First-principles data

Ca2OTe [P4/nmm] | r²SCAN | calculated band gap Eg 2.29 eV
wurtzite InP [P63mc] | GFN1-xTB (tight binding) | atomic volume 26.7 A^3/atom [experiment: InP (F-43m): volume 25.27 Å³/atom (diffraction)]
barium strontium nickel oxide (BaSr5Ni2O8) [No. 5] | r²SCAN (remark: doubtful) | electron effective mass 2.68 m0
2H-YCuO2 [P63/mmc], +0.8% uniaxial strain along [0001] | r²SCAN+D3(BJ)-ATM (remark: without LO-TO splitting) | highest phonon wavenumber at q = 0 (without LO–TO splitting) 728 cm⁻¹
Au-Ag-Bi compound Au3AgBi2 [No. 139] | HSE12s | mean density of states in a window of roughly ±0.2 eV centred on EF 0.344 states/eV per atom
N (nitrogen) [No. 71] | vdW-DF3-opt1 | calculated minimum direct band gap 7.313 eV [experiment: N2 (Pa-3): optical gap 8.5 eV (film, 6 K, VUV absorption)]
AuInTe2 [I-42d] | PBEsol | E_form -0.17 eV per atom
Mg6NPSb2 [Fm-3m] | PBEsol | hole effective mass mh* harmonically averaged over directions 0.160 m0 | polycrystalline shear modulus in the Voigt-Reuss-Hill approximation 42.75 GPa | Hill-averaged Young's modulus 105.8 GPa | C11 136.5 GPa | C12 32.37 GPa
Mg-Zr compound Mg5Zr3 [No. 139] | rev-vdW-DF2 | atomic volume 21.8 A^3/atom
TeSeO6 [Pnn2] | r²SCAN | hole effective mass mh* harmonically averaged over directions 2.310 m0 | largest normal-mode wavenumber at the simulation cell's Brillouin-zone center 787.9 cm⁻¹ | enthalpy of mixing ΔH_mix from the Pnna end members TeO3 and SeO3 6.094 meV atom⁻¹
lithium silver aluminum telluride (LiAgAl2Te4) [No. 82] | LDA | compression modulus 42 GPa
beryllium mercury telluride (BeHg3Te4) [No. 115] | r²SCAN | lowest q = 0 optical phonon frequency ν_opt (minus sign if imaginary) 11.07 cm⁻¹
Cu2MgSnS2Se2 [No. 5] | SevenNet-l3i5 (machine-learned potential) (remark: without LO-TO splitting) | highest phonon wavenumber at q = 0 (without LO–TO splitting) 328 cm⁻¹
Ti-Cr compound Ti3Cr2 [No. 166] | HISS | polycrystalline shear modulus in the Voigt-Reuss-Hill approximation 73.45 GPa | Hill-averaged Young's modulus 193.4 GPa | C11 288.3 GPa | C12 152.2 GPa | C13 86.91 GPa | C33 352.7 GPa
Si5C [No. 119], at 5 GPa | r²SCAN | relative volume change -3.869 %
Cs2RbSbF6 [No. 146] | r²SCAN | largest normal-mode wavenumber at the simulation cell's Brillouin-zone center 460.3 cm⁻¹ | enthalpy of mixing ΔH_mix from the R3 end members Rb3SbF6 and Cs3SbF6 -4.891 meV atom⁻¹